HSE06 gives sodium copper sulfide (NaCuS) [No. 70] a theoretical band gap of 3.1 eV.
vdW-DF-cx predicts that anhydrite-type NaClO4 has a theoretical band gap of 5.7 eV.
HSE06 predicts that the K-Ag-Bi compound K2AgBi [No. 63] has a theoretical band gap of 1.3 eV.
PBE0 gives BeAlBO4 [No. 146] a theoretical band gap of 8.5 eV.
Experiment gives LuPO4 (I41/amd) an optical gap of 8.6 eV (host exciton creation energy). DD-r²SCANH with spin-orbit coupling gives xenotime-type LuPO4 a theoretical band gap of 9.8 eV.
HSE06 predicts that BaCaSn [Pnma] has a theoretical band gap of 0.6 eV.
DD-RSH-CAM with spin-orbit coupling predicts that cesium lead bromide (CsPbBr3) [No. 12] has a theoretical band gap of 4.5 eV.
r²SCAN gives ZrICl [No. 160] a theoretical band gap of 0.9 eV.
HSE06 predicts that K2AgAuO4 [Amm2] has a theoretical band gap of 2.3 eV.
HSE06 predicts that CsAgF3 perovskite [No. 140] has a theoretical band gap of 2.2 eV.
r²SCAN gives the Fe-Rh-Zn compound FeRh2Zn [No. 123] a theoretical band gap of 0.0 eV.
HSE06 predicts that YAg2BiSe4 [P3m1] has a theoretical band gap of 1.1 eV.
PBE gives lanthanum yttrium scandium oxide (La2YScO6) [No. 14] a theoretical band gap of 4.1 eV.
HSE06 gives SrCaSeS [P4mm] a theoretical band gap of 3.0 eV.
PBE gives Y3Pt7Be2 [R-3m] a theoretical band gap of 0.0 eV.
Measurements on SiAs (C2/m) find a band gap of 1.45 eV (powder, diffuse reflectance). HSE06 gives SiAs [No. 164] a theoretical band gap of 1.0 eV.